DFT results

PtPd2Cs2 (R-3m, No. 166) by r2SCAN => ΔHf -0.13 eV atom⁻¹
PdHf (Pmma, No. 51) by r2SCAN+rVV10 => ΔHf -0.62 eV atom⁻¹; vs measured: PdHf (Cmcm): formation enthalpy = -134.8 kJ/mol (high-temperature mixing calorimetry at 1400 K)